Calculated properties

Q: What does DFT-PBEsol give for TaKO3 (Cmmm)?
A: The E_f is -2.70 eV per atom.
In experiments on TaKO3 (perovskite, Pm-3m), the formation enthalpy is -1408 kJ/mol, or -2.919 eV/atom (powder, calorimetry).

Q: What does DFT-HSE06 give for Li2RbAs (R3m) (remark: doubtful: it includes the strain energy of another functional's geometry)?
A: The E_f is -0.64 eV per atom.

Q: What does RPA@r2SCAN give for HfTeH2 (R3m) (remark: doubtful: it includes the strain energy of another functional's geometry)?
A: The E_f is -0.54 eV per atom.

Task: estimate the DFT-HSE06 result for VHf3P4 (P3m1).
Answer: E_f -1.31 eV per atom

Q: What does rVV10 give for Cu4YMg (F-43m)?
A: The E_f is -0.25 eV per atom.

Q: What does DFT-HSE06 give for ZnHg2CdTe4 (R3m)?
A: The E_f is -0.43 eV per atom.

Q: What does DFT (LDA) give for LuSc3O6 (R3) (remark: doubtful: it includes the strain energy of another functional's geometry)?
A: The E_f is -3.88 eV per atom.

Q: What does r2SCAN+rVV10 give for Al2Sc5N7 (R-3m) (remark: doubtful: it includes the strain energy of another functional's geometry)?
A: The E_f is -1.99 eV per atom.

Task: estimate the r2SCAN+rVV10 result for GaAl3Ba2Te8 (P-42m) (remark: doubtful: it includes the strain energy of another functional's geometry).
Answer: E_f -1.02 eV per atom

Task: estimate the DFT-PBEsol result for RuZr2Si2 (Immm).
Answer: E_f -0.97 eV per atom

Task: estimate the mBEEF result for InKH2F4 (I422).
Answer: E_f -2.03 eV per atom

Q: What does TM give for ZnCu5Se (P4/mmm)?
A: The E_f is 0.01 eV per atom.

Task: estimate the BEEF-vdW result for ZnLa3N3 (P4/mmm).
Answer: E_f -1.06 eV per atom

Q: What does DFT-HSE06 give for TiTa2W3 (P2/m)?
A: The E_f is -0.02 eV per atom.

Q: What does PBEsol+SOC give for Zr2Mo2CN3 (Cmmm) (remark: doubtful: it includes the strain energy of another functional's geometry)?
A: The E_f is -0.92 eV per atom.

Q: What does PET-OMat-S (machine-learned potential) give for Ti2AgNiAl2 (P-6m2)?
A: The E_f is -0.32 eV per atom.

Q: What does SevenNet-0 (machine-learned potential) give for Al4CuIr3 (P4/mmm)?
A: The E_f is -0.80 eV per atom.

Task: estimate the DFT-PBEsol result for Ga5BN6 (P3m1) (remark: doubtful: two programs disagree under PBEsol).
Answer: E_f -0.51 eV per atom

Q: What does r2SCAN+SOC give for W2NbC (Cmcm)?
A: The E_f is 0.06 eV per atom.

Task: estimate the PET-OMAD-S (machine-learned potential) result for Ru3IrGa4 (Im-3m).
Answer: E_f -0.36 eV per atom

Q: What does BEEF-vdW give for TiHf2N2 (R-3m)?
A: The E_f is -1.36 eV per atom.

Q: What does SCAN+rVV10 give for CdSr2B2O6 (C2/m)?
A: The E_f is -2.80 eV per atom.

Q: What does DFT-r2SCAN give for AgCuLa2Mg2P4 (Cm)?
A: The E_f is -1.05 eV per atom.

Task: estimate the DFT-PBEsol result for Ga3Mo3Nb3Ti2Sc (Cmm2) (remark: doubtful: it relaxed to a cell whose proportions differ from the given one's by over 8%).
Answer: E_f -0.31 eV per atom